Relaxed structures from a DFT study of interstitial N in LaAlO3 (R-3c)

They can include metastable forms and reference structures, such as a clean host or a free molecule. Learned potentials proposed many of the starting structures, and made any amorphous part.

A periodic cell (Al16La16NO48, atomic moments summing to 0.8 μB), relaxed in r2SCAN:
81
Lattice="-5.3688 3.0997 8.7405 -5.3688 -3.0997 -8.7405 0 -6.1993 8.7405" pbc="T T T"
La -5.376 -3.101 -5.486
O -6.639 -2.392 -3.44
O -5.378 -4.783 -3.155
O -3.973 -2.471 -3.244
Al -5.41 -3.127 -2.178
O -5.467 -1.505 -1.182
La -5.32 -6.222 -1.085
O -6.857 -3.764 -1.13
La -2.704 -1.582 -1.088
La -8.069 -1.533 -1.087
O -4.143 -3.848 -0.954
Al -2.706 -4.654 -0.002
Al -0.038 -0.007 -0.019
Al -8.077 -4.461 0.145
O -6.612 -5.449 0.936
O -9.333 -0.841 0.936
O -3.949 -0.818 0.944
O -3.947 -5.503 1.142
La -5.363 -3.092 1.1
O -5.299 -7.81 1.165
O -2.633 -3.157 1.159
O -6.615 -0.783 1.172
O -1.274 -0.834 1.159
O -7.899 -3.073 1.259
Al -5.388 -6.187 2.174
Al -2.698 -1.552 2.169
Al -8.056 -1.514 2.21
O -6.813 -6.912 3.203
La -2.667 -4.669 3.245
O -5.495 -4.568 3.162
O -4.123 -2.251 3.21
O -9.492 -2.239 3.245
O -2.781 0.05 3.201
O -8.174 0.079 3.16
La -8.059 -4.641 3.307
La -5.383 0.004 3.254
O -4.128 -6.918 3.413
O -1.44 -2.275 3.403
O -6.787 -2.206 3.48
Al -5.353 -3.114 4.379
Al -8.067 1.501 4.353
O -3.944 -4.059 5.232
O -1.211 -4.205 5.338
O -9.302 -3.927 5.32
O -6.63 0.622 5.275
La -5.382 -6.223 5.444
La -2.694 -1.449 5.352
O -7.977 -6.266 5.539
O -6.623 -3.952 5.532
La -8.084 -1.559 5.457
O -3.941 0.71 5.533
O -2.61 -6.416 5.551
O -5.211 -1.659 5.614
Al -2.667 -4.843 6.408
Al -8.072 -4.669 6.544
Al -5.378 -0.014 6.574
O -2.337 -3.16 6.991
O -4.124 -5.419 7.499
O -5.527 1.628 7.525
O -9.495 -5.375 7.578
O -8.145 -3.056 7.562
O -6.826 -0.735 7.576
La -5.5 -3.145 7.652
O -6.816 -5.374 7.791
O -1.47 -5.388 7.792
O -4.138 -0.561 7.891
N -3.126 -2.931 8.041
Al -5.361 -6.196 8.714
O -6.656 -2.384 9.692
La -8.08 -4.656 9.836
O -5.241 -4.656 9.861
La -2.707 -4.66 9.858
La -5.403 0.006 9.869
O -3.942 -2.216 10.085
Al -5.364 -3.072 10.929
O -6.796 -3.842 11.936
O -5.468 -1.474 11.898
O -4.122 -3.848 12.158
Al -2.692 -4.64 13.1
Al -5.391 -0.045 13.104
La -5.359 -3.151 14.18

A periodic cell (Al16La16NO48, charge -1), relaxed in r2SCAN with forces of up to 0.12 eV/Å left:
81
Lattice="-5.3688 3.0997 8.7405 -5.3688 -3.0997 -8.7405 0 -6.1993 8.7405" pbc="T T T"
La -5.419 -3.079 -5.447
Al -5.372 -6.207 -4.343
Al -8.058 -1.552 -4.322
O -5.178 -4.633 -3.28
O -6.752 -2.467 -3.342
O -4.317 -2.05 -3.345
Al -5.395 -3.061 -2.201
La -5.376 -6.2 -1.127
O -6.677 -3.99 -1.124
O -3.98 -3.712 -1.091
La -8.05 -1.524 -1.056
O -5.57 -1.543 -1.053
La -2.728 -1.517 -0.994
Al -2.687 -4.636 -0.013
Al -0.012 -0.017 -0.008
Al -8.04 -4.655 0.054
O -5.253 -7.735 1.046
O -6.742 -5.539 1.035
O -4.094 -5.256 1.104
La -5.38 -3.109 1.096
O -2.519 -3.077 1.087
O -9.449 -0.907 1.064
O -4.089 -0.866 1.079
O -1.394 -0.649 1.132
O -7.83 -3.095 1.158
O -6.769 -0.615 1.154
Al -5.414 -6.169 2.157
Al -8.072 -1.534 2.221
Al -2.684 -1.542 2.199
La -5.316 -0.013 3.127
O -6.734 -7.069 3.212
O -4.06 -6.821 3.202
O -9.373 -2.474 3.24
O -4.005 -2.425 3.234
La -8.091 -4.646 3.349
O -5.582 -4.613 3.27
La -2.721 -4.611 3.285
O -1.314 -2.205 3.321
O -8.308 0.019 3.282
O -2.845 0.007 3.277
O -6.667 -2.13 3.382
Al -2.879 -7.638 4.296
Al -5.376 -3.066 4.411
O -6.1 0.445 5.229
O -2.658 -5.993 5.288
O -9.479 -4.033 5.437
O -4.106 -3.979 5.428
O -7.861 -6.174 5.465
La -5.403 -6.136 5.464
O -6.778 -3.718 5.524
O -1.392 -3.69 5.542
La -2.652 -1.535 5.473
La -8.037 -1.415 5.472
O -5.029 -1.66 5.628
O -3.831 0.838 5.707
N -7.337 0.915 5.689
Al -2.727 -4.619 6.533
Al -8.095 -4.635 6.554
Al -5.194 -0.087 6.681
O -9.379 -5.553 7.618
O -4.029 -5.527 7.605
O -1.343 -5.357 7.635
O -6.63 -0.933 7.625
O -6.705 -5.291 7.703
O -8.263 -3.099 7.667
La -5.38 -3.113 7.653
O -2.87 -3.114 7.691
O -5.515 1.51 7.671
O -3.975 -0.674 7.866
Al -5.395 -6.179 8.731
La -8.094 -4.632 9.828
O -5.204 -4.631 9.837
La -2.684 -4.628 9.826
O -6.763 -2.438 9.804
La -5.373 -0.008 9.878
O -4.03 -2.228 9.981
Al -5.404 -3.103 10.967
O -6.749 -4.004 11.967
O -5.589 -1.556 12.044
O -4.073 -3.809 12.159
La -5.508 -3.241 14.227

A periodic cell (Al40La40NO120, charge -3), relaxed in r2SCAN:
201
Lattice="-2.6844 -4.6495 13.1107 8.0532 7.7492 8.7405 -13.4219 1.5498 4.3702" pbc="T T T"
O -1.311 2.193 3.242
O -2.886 0.007 3.261
La 0.013 -0.016 3.272
O 1.374 2.356 3.261
Al -8.05 1.545 4.379
Al -2.708 1.538 4.364
O -6.741 0.647 5.41
O -1.398 0.601 5.416
O 1.302 0.822 5.495
O -9.425 0.895 5.51
O -4.074 0.88 5.496
La -0.051 2.96 5.48
O -7.883 3.074 5.485
La -5.361 3.093 5.46
O -2.56 3.066 5.481
O 2.689 3.115 5.453
Al 2.531 4.768 6.388
Al -10.729 -0.005 6.563
Al -5.372 0.002 6.552
Al 0.002 -0.04 6.571
Al -2.713 4.646 6.557
O -6.678 -0.867 7.596
O -1.304 -0.924 7.606
O -5.538 1.556 7.639
O -9.36 3.789 7.627
O -4.006 3.752 7.616
La 5.311 6.138 7.592
O -9.363 -0.658 7.691
O -3.991 -0.646 7.697
O -10.863 1.541 7.661
O -0.199 1.515 7.66
La -8.059 1.576 7.668
La -2.704 1.559 7.664
O -6.667 3.991 7.676
O -1.36 3.959 7.728
O 1.502 3.616 7.833
O 4.053 3.903 7.789
Al -8.047 -1.528 8.733
Al -2.678 -1.549 8.747
Al -10.757 3.106 8.745
Al -5.385 3.112 8.746
Al 8.044 7.745 8.739
Al -0.003 3.079 8.764
O -1.37 -2.453 9.786
La -10.726 0.001 9.839
O -7.912 0.032 9.811
La -5.376 0.007 9.832
O -2.49 0.01 9.821
La 0.009 -0.01 9.835
O -4.059 2.197 9.785
O -9.442 2.255 9.822
O -5.174 4.646 9.844
La 2.69 4.619 9.752
La -2.681 4.651 9.826
O 3.996 6.834 9.762
O -1.361 6.905 9.805
O -4.03 -2.162 9.907
O -13.235 -0.038 9.864
O 1.256 2.124 9.872
O -6.727 2.423 9.876
O -1.387 2.446 9.886
O 0.151 4.642 9.867
La -8.148 4.783 9.869
O 1.319 7.097 9.904
O 6.705 7.105 9.925
Al -5.338 -3.075 10.932
Al -2.682 1.549 10.929
Al -8.05 1.568 10.925
Al -5.344 6.209 10.924
Al -0.004 6.208 10.937
Al 5.365 6.197 10.92
O -6.692 5.33 11.948
O -1.365 5.362 11.922
O -0.184 -1.552 12.003
O -10.922 -1.537 11.992
La -8.04 -1.545 12.023
La -2.685 -1.543 12.029
O -9.345 0.636 11.975
O -3.989 0.638 11.96
O 1.404 0.61 11.996
O -6.663 0.87 12.038
O -1.297 0.897 12.049
La -5.385 3.111 11.995
O -2.87 3.102 12.013
La 0 3.111 12.002
O 2.506 3.098 12.018
La -10.721 3.153 12.029
O 4.048 5.319 11.97
O -5.518 7.747 12.039
La -2.681 7.745 12.021
La 2.676 7.734 12.009
O -0.169 7.762 12.022
O -3.983 -3.76 12.054
O -5.507 -1.56 12.058
O -12.042 0.894 12.081
O -8.184 3.07 12.054
O -4.025 5.53 12.097
O 1.344 5.55 12.096
Al -10.731 -0.001 13.107
Al -5.362 0.004 13.12
Al 0.002 -0.004 13.093
Al -8.04 4.638 13.13
Al -2.677 4.665 13.095
Al 2.687 4.651 13.097
O -1.264 3.865 14.023
O -9.427 -0.931 14.139
O -6.71 3.766 14.145
O 4.027 3.765 14.128
La -10.734 -3.093 14.211
O -7.855 -3.115 14.218
La -5.354 -3.106 14.204
O -2.539 -3.08 14.174
O -4.058 -0.86 14.207
O -12.105 -0.664 14.249
O -6.755 -0.655 14.226
O -1.378 -0.659 14.225
O -10.538 1.523 14.222
La -8.04 1.547 14.202
O -5.214 1.563 14.184
La -2.684 1.579 14.228
O 0.192 1.554 14.17
La 2.703 1.563 14.204
O -7.848 6.179 14.246
La -5.356 6.207 14.204
O -2.523 6.217 14.197
La -0.002 6.196 14.212
O 2.866 6.195 14.208
La 5.368 6.185 14.206
O -4.052 8.435 14.178
O -9.407 3.952 14.294
O -4.013 3.987 14.268
O 1.358 3.992 14.256
Al -13.423 -1.551 15.297
Al -8.039 -1.551 15.293
Al -2.669 -1.544 15.311
Al -10.738 3.078 15.317
Al -5.365 3.104 15.296
Al 0 3.125 15.255
O -1.527 2.438 16.065
O -9.357 -2.443 16.348
La 0.099 -0.023 16.293
O -6.703 2.209 16.341
O -4.013 6.885 16.34
O -14.722 -2.445 16.353
O -12.041 -2.197 16.441
O -6.673 -2.191 16.429
La -10.733 -0.005 16.394
O -8.234 0.007 16.351
La -5.325 0.043 16.424
O -2.782 -0.014 16.45
O -4.055 2.44 16.438
O 1.374 2.447 16.395
La -2.673 4.578 16.399
La 2.686 4.645 16.377
La -8.065 4.651 16.389
O -5.561 4.671 16.371
O -0.122 4.682 16.372
O 5.184 4.659 16.387
O -9.363 2.451 16.453
O -6.695 7.111 16.476
Al -8.068 1.538 17.478
Al 2.705 1.55 17.485
Al -5.361 6.193 17.484
Al -2.547 1.462 17.603
O -0.677 1.213 17.881
O -12.112 0.606 18.497
O -4.306 0.953 18.501
La -5.347 3.082 18.545
O 2.882 3.185 18.518
O -4.029 5.286 18.494
O 1.367 5.414 18.537
La -13.434 -1.566 18.574
O -6.84 0.607 18.556
O -9.455 0.862 18.559
O -7.885 3.086 18.59
O -2.509 3.061 18.606
La 0.116 3.145 18.57
O -6.725 5.531 18.641
O -1.346 5.535 18.624
N 1.566 0.757 18.759
O -2.093 0.293 19.176
Al -10.715 -0.011 19.652
Al -8.05 4.648 19.67
Al -2.67 4.636 19.661
La -8.072 1.548 20.746
O -10.811 1.57 20.672
O -0.23 1.56 20.744
O -9.387 3.8 20.679
O -4.03 3.799 20.712
O 1.376 3.779 20.706
O -5.551 1.551 20.782
La -2.751 1.579 20.835
O -6.712 3.99 20.849
La -5.366 6.18 20.764
O -1.325 4.037 20.854
Al -0.004 3.095 21.843
Al -5.376 3.11 21.866
O -9.242 2.286 22.812
La -8.056 4.633 22.953
O -5.189 4.663 22.951
O -6.663 2.435 23.051

A periodic cell (Al40La40NO120, charge -1), relaxed in r2SCAN:
201
Lattice="-2.6844 -4.6495 13.1107 8.0532 7.7492 8.7405 -13.4219 1.5498 4.3702" pbc="T T T"
O -2.839 -0.034 3.331
La -0.079 0.004 3.269
O -1.297 2.201 3.273
O 1.372 2.645 3.349
Al -13.404 1.541 4.381
Al -8.065 1.538 4.359
Al -2.703 1.564 4.375
O -9.491 0.871 5.384
La -5.372 3.109 5.446
O -2.593 3.155 5.415
O 2.862 3.235 5.438
La -2.679 -1.54 5.468
O -6.789 0.709 5.523
O -1.453 0.708 5.526
O -4.122 0.939 5.46
La -0.038 3.15 5.469
O 1.223 1.122 5.666
Al -5.352 -0.009 6.551
Al -0.013 0.045 6.585
Al 2.684 4.677 6.572
O -1.253 -0.948 7.638
O -3.917 -0.712 7.569
La -7.956 1.58 7.631
O 1.413 3.711 7.637
O -6.606 3.918 7.561
O -1.27 3.976 7.609
O 4.117 3.974 7.623
O -6.581 -0.938 7.658
O -5.421 1.497 7.725
La -2.701 1.556 7.654
N -11.221 1.902 7.701
O -3.939 3.734 7.656
O -9.287 3.77 7.684
O 2.546 6.159 7.717
La 5.382 6.198 7.655
O -10.191 0.908 7.789
O -0.211 1.501 7.793
Al -2.684 -1.543 8.742
Al -5.36 3.111 8.743
Al -0.018 3.108 8.753
Al -10.778 3.263 8.843
O -8.001 0.064 9.699
O -5.292 4.712 9.744
O -4.112 -2.143 9.849
La -5.378 -0.002 9.835
La -0.014 0.006 9.844
O -13.282 0.081 9.771
O -2.573 0.069 9.755
O -6.807 2.482 9.822
La -8.051 4.664 9.84
La -2.695 4.666 9.827
O 0.135 4.707 9.753
La 2.68 4.65 9.833
O 1.251 7.146 9.827
O 6.614 7.136 9.829
O -1.436 -2.386 9.901
O -6.794 -2.347 9.936
La -10.768 0.023 9.868
O -9.524 2.322 9.95
O -4.123 2.283 9.917
O 1.249 2.254 9.9
O -1.443 2.535 9.883
O -1.435 6.899 9.875
O 3.929 6.888 9.885
Al -5.364 -3.086 10.935
Al -8.081 1.562 10.907
Al -2.69 1.558 10.935
Al 2.687 1.551 10.935
Al -5.374 6.203 10.917
Al 0.005 6.195 10.906
Al 5.36 6.197 10.924
O -6.632 0.829 11.926
O -3.949 5.455 11.908
O 1.447 5.49 11.94
O -3.925 -3.789 11.972
La -2.673 -1.551 12.038
La -13.423 -1.539 12.021
La -8.056 -1.542 12.008
O -9.31 0.615 12.017
O -3.945 0.606 12.005
O 1.433 0.621 12.023
O -1.255 0.843 11.955
O -12.004 0.875 11.997
La -10.743 3.114 12.041
La -5.379 3.1 12.021
La 0.004 3.084 12.013
O -1.245 5.235 11.979
O -6.624 5.27 12.016
O 4.12 5.258 12.011
La -2.689 7.754 12.007
La 2.678 7.752 12.011
O -10.86 -1.585 12.081
O -5.488 -1.602 12.103
O -0.114 -1.58 12.077
O -2.8 3.03 12.121
O -8.147 3.055 12.097
O 2.574 3.053 12.083
O -5.485 7.707 12.068
O -0.094 7.696 12.05
Al -10.743 0.007 13.123
Al -5.374 -0.001 13.104
Al -0.006 -0.002 13.116
Al -2.689 4.628 13.087
Al 2.698 4.644 13.103
Al -8.05 4.655 13.119
O -2.618 6.204 14.021
O -7.928 -3.052 14.141
O -5.263 1.595 14.132
O 0.097 1.603 14.127
La 0.033 6.174 14.15
O 2.801 6.242 14.127
La -10.746 -3.092 14.202
La -5.373 -3.085 14.205
O -2.545 -3.064 14.193
O -4.124 -0.858 14.245
O -12.173 -0.609 14.212
O -6.811 -0.603 14.207
O -1.448 -0.601 14.203
O -10.611 1.592 14.161
La -8.061 1.561 14.206
La -2.694 1.558 14.218
La 2.685 1.551 14.2
O -9.477 4.038 14.221
O -4.122 4.026 14.204
O 1.277 4.016 14.202
O -7.924 6.243 14.152
La -5.363 6.199 14.2
O -4.1 8.376 14.215
O -9.496 -0.857 14.261
O -6.803 3.8 14.265
O -1.409 3.833 14.284
O 3.948 3.803 14.262
Al -2.638 7.576 15.19
Al -13.423 -1.542 15.31
Al -8.064 -1.543 15.293
Al -2.702 -1.507 15.321
Al -5.373 3.109 15.299
Al 0.024 3.084 15.301
O -1.168 6.645 16.11
O -11.98 -2.25 16.309
O -6.64 -2.233 16.338
O 1.466 2.323 16.288
O -9.303 2.411 16.34
O -3.96 2.431 16.347
O -3.928 6.77 16.345
O -6.628 7.059 16.341
O -14.678 -2.473 16.389
O -9.311 -2.482 16.386
La -10.755 -0.009 16.4
O -8.189 -0.037 16.447
La -5.381 0.008 16.385
O -2.897 0.035 16.414
La 0.019 0.036 16.393
O -6.632 2.163 16.379
O -1.266 2.17 16.373
La -2.641 4.631 16.394
La 2.687 4.634 16.386
La -8.045 4.652 16.391
O 0.038 4.477 16.547
O -5.514 4.61 16.456
O 5.257 4.604 16.464
Al -8.06 1.555 17.479
Al -2.702 1.568 17.479
Al 2.7 1.554 17.484
Al -5.357 6.209 17.472
Al 0.017 6.159 17.454
O -10.65 -1.513 18.516
O -7.929 3.15 18.515
O -2.572 3.15 18.517
O 2.798 3.178 18.492
O -12.17 0.725 18.647
O -6.814 0.701 18.626
O -1.44 0.714 18.62
O -9.489 0.934 18.577
O -4.127 0.951 18.592
O 1.267 0.977 18.601
La -5.369 3.119 18.569
La 0.006 3.109 18.59
O -4.122 5.358 18.634
O -6.793 5.609 18.588
O -1.428 5.579 18.571
La -13.436 -1.561 18.655
Al -10.742 0.007 19.677
Al -5.384 0.016 19.672
Al -8.045 4.658 19.671
Al -2.684 4.66 19.663
O -6.61 3.967 20.695
O -1.247 3.966 20.702
O -10.799 1.5 20.845
O -5.502 1.525 20.811
La -8.059 1.552 20.754
La -2.69 1.558 20.757
O -9.287 3.722 20.763
O -3.934 3.722 20.755
O 1.437 3.703 20.752
Al -5.374 3.109 21.844
Al -0.001 3.103 21.851
O -6.807 2.493 22.936
La -8.051 4.662 22.948
O -5.261 4.7 22.881
O -9.487 2.279 23.018

A periodic cell (Al40La40NO120, charge +1), relaxed in r2SCAN:
201
Lattice="-2.6844 -4.6495 13.1107 8.0532 7.7492 8.7405 -13.4219 1.5498 4.3702" pbc="T T T"
La -5.374 0.021 3.285
La 0.001 -0.001 3.274
O -1.252 2.171 3.277
O 1.438 2.462 3.288
O -2.76 -0.043 3.385
Al -8.059 1.554 4.375
Al -2.68 1.553 4.381
O -2.564 3.137 5.405
La -2.684 -1.54 5.481
O -6.803 0.667 5.493
O -1.426 0.712 5.531
O -9.484 0.923 5.468
O -4.115 0.933 5.469
O 1.262 0.931 5.472
La -5.37 3.099 5.465
La -0.021 3.093 5.456
O 2.89 3.119 5.517
Al 2.635 4.695 6.532
Al -10.739 0.008 6.561
Al -5.372 0.005 6.553
Al -0.006 0.003 6.551
La 5.546 6.41 7.464
O -6.631 -0.922 7.637
O -1.258 -0.927 7.639
O -9.32 -0.662 7.626
O -3.939 -0.663 7.616
La -8.053 1.545 7.648
La -2.684 1.547 7.648
O -3.936 3.714 7.637
O -6.627 3.989 7.625
O -1.255 3.957 7.591
O -10.884 1.54 7.676
O -5.511 1.53 7.676
O -0.105 1.515 7.7
O -9.307 3.737 7.662
O 1.442 3.739 7.666
O 4.233 3.956 7.671
Al -8.058 -1.545 8.738
Al -2.683 -1.542 8.741
Al -5.359 3.097 8.732
Al -0.025 3.088 8.732
N 4.325 4.964 8.745
Al -10.727 3.103 8.76
O -13.333 0.041 9.748
O -4.108 -2.157 9.832
La -10.743 -0.002 9.827
O -7.912 0.019 9.796
La -5.377 0.008 9.824
O -2.54 0.018 9.803
La -0.003 -0.001 9.84
O -6.789 2.471 9.831
O -1.435 2.454 9.822
La -8.004 4.644 9.788
O -5.22 4.671 9.781
La -2.675 4.653 9.825
O 0.013 4.678 9.809
O 1.24 7.093 9.843
O 6.624 7.129 9.834
O -1.426 -2.426 9.859
O -9.48 2.198 9.856
O -4.111 2.214 9.861
O 1.249 2.255 9.889
O -1.447 6.895 9.878
La 2.43 4.594 10.016
O 3.936 7.019 9.979
Al -5.369 -3.045 10.905
Al -8.054 1.529 10.919
Al -2.678 1.54 10.918
Al -5.342 6.176 10.915
Al -0.051 6.229 10.948
Al 5.343 6.274 10.957
O -3.93 -3.761 11.979
La -8.059 -1.569 12.019
O -5.498 -1.561 12.042
O -0.139 -1.565 12.047
La -13.408 -1.548 12.008
La -2.678 -1.544 12.024
O -9.317 0.609 12.014
O -3.938 0.635 12.015
O 1.427 0.624 12.017
O -12.001 0.853 11.962
O -6.624 0.873 11.989
O -1.256 0.878 11.994
O -8.199 3.031 12.034
La -10.765 3.074 12.024
La -5.317 3.057 11.999
O -2.796 3.077 12.04
O -6.572 5.195 12.017
O -1.264 5.294 12.044
O 4.111 5.262 11.996
O -3.917 5.529 11.973
O 1.385 5.542 12.039
O -0.146 7.746 12.049
La -2.687 7.762 12.014
O -10.875 -1.582 12.061
La -0.05 3.075 12.065
O 2.542 3.071 12.073
O -5.447 7.719 12.054
Al -10.744 -0.006 13.107
Al -5.365 -0.005 13.107
Al 0.003 -0.006 13.114
Al -7.961 4.456 13.106
Al -2.681 4.65 13.111
Al 2.684 4.653 13.144
O -7.968 6.18 14.01
O -7.975 -3.052 14.15
La -10.731 -3.096 14.199
La -5.398 -3.091 14.204
O -2.527 -3.079 14.188
O -4.105 -0.889 14.221
O -9.486 -0.85 14.249
O -12.168 -0.624 14.203
O -6.791 -0.641 14.207
O -1.42 -0.629 14.212
La -8.065 1.493 14.22
La -2.69 1.538 14.216
La 2.68 1.547 14.201
O -10.63 1.578 14.155
O -5.227 1.561 14.174
O 0.139 1.57 14.175
O -1.429 3.763 14.234
O 3.941 3.77 14.234
O -9.455 3.998 14.202
O -4.112 4.018 14.192
O 1.257 4.027 14.222
La -5.305 6.206 14.178
O -2.575 6.22 14.183
La -0.01 6.207 14.211
O 2.834 6.225 14.172
O -4.11 8.42 14.237
O -6.782 3.75 14.267
Al -8.062 -1.558 15.296
Al -13.417 -1.541 15.298
Al -2.683 -1.549 15.3
Al -10.732 3.087 15.296
Al -5.361 3.085 15.302
Al -0.002 3.101 15.306
O -6.653 6.991 16.244
O -6.628 -2.259 16.337
O -14.676 -2.461 16.39
O -9.318 -2.464 16.393
O -11.997 -2.208 16.365
La -10.739 -0.007 16.391
O -8.177 -0.034 16.425
La -5.37 -0.013 16.385
O -2.839 -0.018 16.404
La 0.006 0.003 16.388
O -6.621 2.157 16.39
O -1.256 2.173 16.39
O -9.314 2.411 16.356
O -3.933 2.43 16.352
O 1.428 2.43 16.355
La -8.062 4.628 16.417
O -5.493 4.604 16.43
La -2.687 4.646 16.391
O -0.149 4.632 16.419
O 5.231 4.626 16.423
La 2.679 4.655 16.387
O -3.955 6.828 16.381
Al 2.684 1.552 17.449
Al -16.08 -3.082 17.496
Al -8.05 1.541 17.482
Al -2.691 1.545 17.473
Al -5.381 6.189 17.457
O -7.917 3.132 18.523
O -2.551 3.118 18.542
O 2.833 3.157 18.502
La -13.411 -1.541 18.583
O -10.604 -1.529 18.553
O -1.444 0.637 18.57
O -12.163 0.667 18.603
O -6.805 0.675 18.616
O -9.479 0.922 18.573
O -4.118 0.928 18.569
O 1.257 0.928 18.574
La -5.365 3.1 18.566
La -0.014 3.115 18.58
O -4.116 5.334 18.607
O 1.259 5.331 18.587
O -6.806 5.584 18.56
O -1.428 5.571 18.58
Al -10.735 0.002 19.662
Al -5.371 -0.001 19.657
Al -2.689 4.649 19.669
Al -8.055 4.653 19.658
La -8.037 1.552 20.747
O -0.195 1.561 20.734
O -9.306 3.719 20.744
O 1.419 3.77 20.743
O -6.627 3.983 20.718
O -1.273 3.978 20.736
O -10.873 1.529 20.785
O -5.497 1.52 20.794
La -2.694 1.561 20.755
O -3.951 3.725 20.753
Al -5.369 3.102 21.848
Al 0.003 3.079 21.858
O -6.798 2.479 22.93
La -7.997 4.676 22.898
O -5.247 4.682 22.908
O -9.466 2.218 22.962

A periodic cell (Al40La40NO120, charge +3), relaxed in r2SCAN:
201
Lattice="-2.6844 -4.6495 13.1107 8.0532 7.7492 8.7405 -13.4219 1.5498 4.3702" pbc="T T T"
Al 0.005 0.006 0.024
O 1.418 2.495 3.187
O -2.766 -0.015 3.289
La -0.129 -0.007 3.288
O -1.253 2.201 3.319
Al -8.052 1.555 4.343
Al -2.689 1.548 4.374
O -6.716 0.631 5.404
O -4.1 0.895 5.411
La -5.286 3.12 5.398
O 2.845 3.226 5.436
O -1.482 0.664 5.536
O -9.462 0.959 5.535
O 1.088 1.094 5.52
O -2.615 3.132 5.456
La -0.164 3.23 5.529
O -12.121 0.761 5.617
Al -5.248 -0.065 6.506
Al -0.034 0.022 6.581
Al 2.676 4.694 6.578
La -7.631 1.405 7.439
O -6.584 -0.879 7.628
O -9.301 -0.706 7.597
O -3.892 -0.718 7.588
O -6.634 3.932 7.575
O -1.277 3.991 7.63
O 4.104 4.004 7.632
O -1.233 -0.961 7.665
O -5.308 1.514 7.661
La -2.696 1.552 7.673
O 1.407 3.723 7.654
O -3.95 3.778 7.681
O 2.534 6.185 7.707
La 5.371 6.215 7.664
O -0.175 1.515 7.755
O -9.471 3.274 7.887
O -10.884 1.529 7.952
N -9.642 1.944 8.439
Al -2.671 -1.563 8.746
Al -8.042 -1.536 8.738
Al -5.351 3.123 8.754
Al -0.021 3.106 8.769
Al -11.115 3.397 8.9
O -4.096 -2.168 9.845
O -7.929 0.034 9.797
O -2.566 0.042 9.786
La -0.025 -0.009 9.85
O -13.279 0.063 9.779
O -9.727 2.162 9.82
O -6.852 2.456 9.774
O -5.291 4.688 9.797
La -2.689 4.66 9.845
O 0.143 4.678 9.808
La 2.682 4.667 9.843
O 6.648 7.111 9.848
O -1.427 -2.422 9.894
La -10.791 -0.201 9.936
La -5.319 -0.018 9.862
O 1.252 2.209 9.888
O -4.135 2.253 9.913
O -1.446 2.509 9.862
La -7.991 4.7 9.894
O -1.425 6.875 9.865
O 3.959 6.88 9.854
O 1.265 7.133 9.861
Al -5.359 -3.097 10.922
Al -2.679 1.557 10.94
Al -5.36 6.207 10.945
Al 0.001 6.202 10.932
Al 5.365 6.191 10.918
Al -7.978 1.497 10.95
O -3.943 -3.799 11.984
O -10.869 -1.571 12.047
La -8.032 -1.567 12.027
La -2.685 -1.553 12.029
O -9.302 0.638 11.993
O -3.919 0.615 12.031
O -11.975 0.903 11.963
O -6.587 0.893 11.985
O -1.226 0.874 11.965
O -8.252 3.077 11.959
La -5.336 3.116 12.039
La -0.005 3.096 12.015
O 2.557 3.079 12.05
O -6.638 5.281 12.015
O -1.256 5.269 12.01
O 4.111 5.285 12.005
O -3.945 5.492 11.971
O 1.424 5.535 12.007
La -2.685 7.737 11.995
La 2.699 7.749 12.005
O -5.486 -1.572 12.058
O -0.111 -1.585 12.082
O 1.462 0.6 12.081
La -10.8 3.129 12.138
O -2.806 3.06 12.089
O -5.449 7.711 12.11
O -0.165 7.728 12.063
Al -10.735 0.011 13.11
Al -5.358 0.006 13.12
Al -0.003 -0.007 13.127
Al -2.681 4.646 13.107
Al 2.702 4.647 13.105
Al -8.066 4.657 13.104
O -2.557 6.234 14.122
La -10.734 -3.097 14.204
O -7.91 -3.068 14.165
La -5.368 -3.087 14.197
O -2.585 -3.056 14.174
O -9.481 -0.865 14.225
O -12.163 -0.626 14.201
O -6.803 -0.613 14.192
O -1.454 -0.603 14.184
O -10.612 1.575 14.18
La -8.052 1.558 14.209
O -5.223 1.582 14.173
La -2.69 1.565 14.201
O 0.124 1.562 14.186
La 2.691 1.604 14.189
O -6.805 3.756 14.201
O -1.407 3.802 14.243
O 3.965 3.764 14.225
O -9.492 4.015 14.185
O -4.106 4.037 14.215
O 1.282 3.998 14.204
O -7.909 6.217 14.179
La -5.371 6.207 14.215
La 0.019 6.15 14.169
O 2.849 6.184 14.172
La 5.391 6.176 14.21
O -4.134 -0.867 14.26
Al -13.419 -1.551 15.298
Al -8.051 -1.542 15.281
Al -2.707 -1.517 15.294
Al -10.732 3.098 15.323
Al -5.367 3.11 15.294
Al 0.012 3.116 15.296
Al -2.641 7.662 15.265
O -6.623 -2.214 16.349
O -9.287 2.447 16.34
O 1.424 2.378 16.346
O -14.671 -2.471 16.417
O -9.319 -2.46 16.367
O -11.999 -2.221 16.368
La -10.727 -0.011 16.35
O -8.183 -0.013 16.419
La -5.373 0.028 16.366
O -2.822 0.013 16.422
La -0.024 0.131 16.376
O -6.622 2.187 16.376
O -1.27 2.229 16.398
O -3.95 2.445 16.371
O -5.508 4.64 16.415
La -2.666 4.622 16.385
O -0.075 4.635 16.422
La 2.694 4.639 16.397
O 5.236 4.589 16.449
La -8.044 4.654 16.382
O -3.915 6.832 16.39
O -6.625 7.076 16.364
Al 2.678 1.547 17.498
Al -8.041 1.58 17.47
Al -2.7 1.574 17.494
Al -5.365 6.204 17.477
La -13.453 -1.552 18.497
O -7.892 3.139 18.531
O 2.824 3.15 18.51
O -10.576 -1.522 18.55
O -6.809 0.69 18.611
O -1.442 0.706 18.621
O -4.126 0.912 18.582
O -9.473 0.985 18.551
O 1.259 0.973 18.605
La -5.372 3.113 18.573
O -2.577 3.125 18.555
La 0.003 3.131 18.591
O -4.093 5.346 18.61
O 1.282 5.359 18.6
O -1.402 5.525 18.584
O -6.766 5.579 18.599
O -12.197 0.583 18.735
Al -10.61 0.049 19.577
Al -5.404 0.035 19.691
Al -8.048 4.637 19.669
Al -2.685 4.613 19.687
O -9.338 3.676 20.733
O 1.417 3.738 20.741
O -6.642 3.965 20.747
O -1.27 3.972 20.75
O -5.503 1.549 20.794
La -8.02 1.568 20.774
La -2.684 1.568 20.788
O -3.955 3.743 20.768
La -5.395 6.176 20.789
O -10.916 1.388 20.864
Al -5.37 3.104 21.86
Al 0.001 3.104 21.859
O -5.242 4.673 22.925
O -9.476 2.26 23.006
O -6.791 2.468 22.962
La -8.06 4.652 22.958
